We ran GGA-PBEsol on Al1 As2 In2 Sb1 (#44) ((010) plane strained biaxially by +2.4%) and found that its lattice constant a is 4.403 Å, its lattice constant b is 4.263 Å, its lattice constant c is 18.71 Å, its density is 4.995 g/cm³, its mean distance to the nearest neighbour is 2.627 Å and its shortest distance from Sb to its first shell of neighbours is 2.660 Å.

When rock-salt BaO (P = 1 GPa) is calculated with GGA-PBEsol, the hole mass (harmonic mean over directions) is 0.949 m_e.

When Sb2 Te3 (#166) ((0001) plane strained biaxially by -0.5%) is calculated with PBE+D3(BJ) (remark: without LO-TO splitting), the top optical phonon is 170 cm-1. Measurements on unstrained Sb2 Te3 (rhombohedral, R-3m) find a highest zone-centre phonon of 165 cm⁻¹ (Raman spectroscopy).

When Hf1 O8 Ti3 (#12) (ε_[001] = -0.75%, uniaxial) is calculated with r²SCAN (remark: doubtful), the mean electron mass is 0.98 m_e.

When Bi1 O2 Rb1 (#15) is calculated with GGA-PBE (remark: without LO-TO splitting), the top optical phonon is 525 cm-1.

We ran GGA-PBE on a two-dimensional structure of Se1 Te1 W1 (uniaxial ε = +1.5% along the shortest lattice translation) and found that its lattice constant a is 3.412 Å, its lattice constant b is 6.255 Å, its mean distance to the nearest neighbour is 2.639 Å, its height between the outermost atoms is 3.762 Å, its shortest distance from Te to its first shell of neighbours is 2.849 Å and its longest distance from Te to its first shell of neighbours is 2.851 Å.

We ran GGA-PBEsol on a two-dimensional structure of Nb1 S2 (both in-plane lattice constants changed by +3%) and found that its mean distance to the nearest neighbour is 2.485 Å, its height between the outermost atoms is 3.051 Å, its shortest distance from Nb to its first shell of neighbours is 2.485 Å and its longest distance from Nb to its first shell of neighbours is 2.485 Å.

We ran rev-vdW-DF2 on Mo1 S2 Se2 W1 (#6) and found that its hole mass (harmonic mean over directions) is 0.779 m_e.

When L12 Au3Cu is calculated with optB88-vdW, the Poisson's ratio (Hill average) is 0.414, the longitudinal speed of sound in a polycrystal is 3.291 km/s, the transverse speed of sound in a polycrystal is 1.260 km/s and the elastic Debye temperature is 166.9 K.

We ran revPBE on Ag1 Co1 (#187) (ferromagnetic (0001) planes stacked antiferromagnetically) (remark: doubtful: it includes the strain energy of another functional's geometry) and found that its energy relative to the ferromagnetic start is 22.61 meV per Co atom.

When CrVO3 (R3c) is calculated with r²SCAN, the density of states within about 0.2 eV of the Fermi level is 0.354 states/eV per atom, the spin polarisation near the Fermi level is -100 % and the largest spin moment on one atom is 2.201 μB.

We ran GGA-PBE on Al4 Os1 Ru1 (#12) (under +2.4% shear between [010] and [100]) and found that its energy relative to the unstrained cell is 4.373 meV/atom and its shear stress is 4.172 GPa.